According to HLE17, BaFe2N4O14 (C2/c) (remark: doubtful) has a max. atomic spin moment ms of 3.623 μ_B.
According to SCAN, Zr4NbGa3 (I4/mmm) (remark: doubtful: it includes the strain energy of another functional's geometry) has an E_form of -0.52 eV atom⁻¹.
At the PET-OMat-S (machine-learned potential) level, Hf4C2AsS (P-6m2) (-1% uniaxial strain along [0001]) shows a cell volume per atom of 15.4 Å3/atom.
According to DFT (PBEsol), ZnSnCl6 (P312) (remark: doubtful) has an ε(0) of 18.3.
At the SCAN level, Ni3Cd (I4/mmm) shows a density of electronic states g(E) within roughly 0.2 eV on either side of the Fermi level of 0.879 states/eV per atom, a ⟨vF⟩ of 2.736 10⁵ m/s, a spin polarization near EF of -65.25 % and a max. atomic spin moment ms of 0.730 μ_B.
According to DFT (PBEsol), Ba2CuAgSb2 (P-6m2) (+1% uniaxial strain along [11-20]) has a calculated band gap of 0.00 eV.
According to HSE06@PBE, NaAuO2 (Cmcm) has a calculated lowest direct bandgap of 3.308 eV.
At the DFT-LDA level, CuNb (Pm-3m) (remark: doubtful: it includes the strain energy of another functional's geometry) shows an E_form of 0.20 eV atom⁻¹.
According to DFT (PBEsol), Co3PtNi4 (Cm) has a density of 11.31 g/cm^3, an average nearest-neighbor distance of 2.445 angstrom, a cell parameter a of 16.30 angstrom, a b lattice parameter of 2.530 angstrom, a c lattice constant of 4.335 angstrom and an angle β between the conventional lattice vectors a and c of 94.94 degrees.
At the DFT (PBEsol) level, SrPdSn2 (Cmcm) shows a Debye temperature (elastic) of 207.6 K.
At the MGGAC level, M'-yttrium orthotantalate (P2/c) (+1.2% shear strain between [010] and [001]) shows an electron effective mass of 1.78 m0.
According to r2SCAN+D3(BJ), Ne (P63/mmc) (remark: doubtful: two programs disagree under rVV10) has a hole effective mass (harmonic mean over directions) of 5.919 m0.
According to DFT (PBEsol), Sr2CuMn3P4 (P-4m2) has an E_form of -0.56 eV atom⁻¹.
At the DFT (PBEsol) level, TiRhCoPb (R3m) (on the lattice of TiRhCoSn) shows a max. atomic spin moment ms of 1.137 μ_B.
According to DFT (PBEsol), Rb2PuO2Cl4 (C2/m) has a cell volume per atom of 26.2 Å3/atom. When it is measured, the volume is 26.12 Å³/atom (100 K, diffraction).
According to HSE06+D3, In7GaTe3Se5 (P3m1) has a calculated lowest direct bandgap of 0.726 eV.